First-principles data

1. Rh2SbTe2 (space group P63/mmc): r2SCAN+rVV10 E_form -0.46 eV/atom
2. Na₂CeSc₂Se₆ (space group C2/m): r2SCAN+rVV10 cerium 5d occupation number per atom 2.2, cerium 4f occupation number per atom 1.0, occupied Ce 4f band center relative to the valence band maximum -0.66 eV, scandium 3d occupation number per atom 1.6, selenium 4p occupation number per atom 4.7, occupied Se 4p band center relative to the valence band maximum -1.63 eV
3. EuMgPd (space group Pnma): r2SCAN average Eu Bader charge 1.17 e, average Mg Bader charge 1.29 e, average Pd Bader charge -2.46 e
4. LiAcO(TeO₃) (space group P2₁/m): HSE06 calculated minimum direct energy gap 4.12 eV, bandgap calculated with spin–orbit coupling (SOC) 4.04 eV, calculated smallest direct gap including spin–orbit coupling (SOC) 4.10 eV
5. LaRh₃Zn₂ (space group P6/mmm): r2SCAN hyperbolic bandwidth 0.00 eV, mean imaginary part of the interband dielectric function from 800 to 2500 nm 48
6. MoNi₁₄Ga (space group P4/mmm): r2SCAN E_form -0.05 eV/atom
7. LaCo₃Si₇ (space group R3̄c): r2SCAN silicon 3p occupation number per atom 2.7, occupied Si 3p band centre relative to E_F -4.90 eV
8. AuNb₄Te₈ (space group R3̄m): r2SCAN+rVV10 N(E_F) 0.59 per eV per atom
9. SrRuO3 (space group Cm): r2SCAN distance to the convex hull 51 meV per atom, cohesive energy 5.32 eV/atom, crystal density 6.16 g/cc; vs observed: SrRuO3 (orthorhombic perovskite, Pnma): density 6518 kg/m³
10. ordered Li₂Se₀.₅S₀.₅ (space group P4/mmm): r2SCAN band-gap shift per unit pressure -24.2 meV/GPa, calculated band gap volume deformation potential 0.93 eV, calculated direct-gap volume deformation potential a_V 0.58 eV, bulk modulus of elasticity 38.6 GPa
11. Ba₂AgZn₃Ge₄ (space group P4̄m2): r2SCAN reflectance at 450 nm 51 %, reflectance at 550 nm 47 %, reflectance at 633 nm 45 %, reflectance at 650 nm 44 %
12. SrCdMnF₆ (space group P4₂nm): r2SCAN+U E_form -3.17 eV/atom
13. C₁₃H₁₇ClN₄O₃ (space group P1̄): r2SCAN+rVV10 energy offset between the first and second valence bands 0.01 eV
14. NdCu₂Si₂ (space group I4/mmm): r2SCAN mean Nd Bader volume 18.6 Å3, mean Cu Bader volume 14.1 Å3, mean Si Bader volume 17.5 Å3
15. LaScZn₂Al₂ (space group P3̄m1): r2SCAN mean La Bader volume 25.3 Å3, mean Sc Bader volume 12.0 Å3, mean Zn Bader volume 24.8 Å3, mean Al Bader volume 19.0 Å3
16. brannerite-type CuV₂O₆ (space group C2/m): r2SCAN highest spin moment in any atom-centred sphere 0.66 μB; vs observed: CuV2O6 (triclinic, P-1): ordered moment 0.72 μB (for Cu, 0 K, powder neutron diffraction with NMR extrapolation)
17. MgIn₂S₄ (space group I4̄2m): r2SCAN with spin–orbit coupling SOC-induced valence-band spin splitting 0.00 meV, magnitude of the conduction-band spin splitting 0.00 meV
18. Nb4CAs2 (space group Pbam): r2SCAN niobium 4d occupation number per atom 4.2, occupied Nb 4d band centre relative to E_F -3.03 eV, carbon 2p occupation number per atom 3.1, occupied C 2p band centre relative to E_F -4.65 eV, arsenic 4s occupation number per atom 1.5, occupied As 4s band centre relative to E_F -12.22 eV
19. Mg₂Ag₃ (space group C2/m): r2SCAN V/N 17.8 Å^3/atom
20. BaZn₅ (space group Cmcm): r2SCAN E_form -0.26 eV/atom
21. LaY₂Ru₂ (space group P4/mbm): r2SCAN reflectance at 450 nm 57 %, reflectance at 550 nm 57 %, reflectance at 633 nm 58 %, reflectance at 650 nm 57 %
22. YSc2Ni3 (space group P4/mmm): r2SCAN compression modulus 106 GPa
23. V₂AtCl₅ (space group Pm): r2SCAN+U+rVV10 distance to the convex hull 109 meV per atom, crystal density 3.75 g/cc, DFT+SOC formation energy -1.235 eV/atom
24. Sr₂InTaO₆ (space group C2/m): r2SCAN indium 5s occupation number per atom 0.5, occupied In 5s band center relative to the valence band maximum -5.19 eV, indium 5p occupation number per atom 0.7, occupied In 5p band center relative to the valence band maximum -3.19 eV, tantalum 5d occupation number per atom 2.4, occupied Ta 5d band center relative to the valence band maximum -3.22 eV
25. Cs₂BaCdCl₆ (space group Fm3̄m): r2SCAN+rVV10 energy offset between the first and second valence bands 0.00 eV
26. Y5Au (space group C2/m): r2SCAN 44 component of the elastic stiffness tensor in Voigt notation 32.7 GPa, 55 component of the elastic stiffness tensor in Voigt notation 26.2 GPa, 66 component of the elastic stiffness tensor in Voigt notation 31.3 GPa, 15 component of the elastic stiffness tensor in Voigt notation -4.1 GPa, 25 component of the elastic stiffness tensor in Voigt notation -4.2 GPa, 35 component of the elastic stiffness tensor in Voigt notation 9.4 GPa
27. Ba4LuSbO8 (space group Cmmm): r2SCAN V/N 16.8 Å^3/atom
28. NiIr₅ (space group Cmmm): r2SCAN color coordinate L* 89, a* coordinate in CIELAB color space 0.00, CIELAB b* 1, chroma in the CIE L*a*b* colour space 1
29. KDyMgBr₆ (space group P3̄1c): r2SCAN+rVV10 (remark: 4f levels left out) distance to the convex hull 23 meV per atom, crystal density 3.92 g/cc
30. V₂W₂Mo₅ (space group P1̄): r2SCAN density of states at the Fermi level with spin-orbit coupling 0.47 per eV per atom
31. Ba₃LaBi₂O₉ (space group P3̄m1): r2SCAN barium 5p occupation number per atom 5.9, occupied Ba 5p band centre relative to E_F -13.05 eV, lanthanum 5d occupation number per atom 1.3, occupied La 5d band centre relative to E_F -3.81 eV, lanthanum 4f occupation number per atom 0.3, occupied La 4f band centre relative to E_F -2.89 eV
32. Ni₂PtSi (space group P4/mmm): r2SCAN reflectance at 450 nm 62 %, reflectance at 550 nm 65 %, reflectance at 633 nm 68 %, reflectance at 650 nm 68 %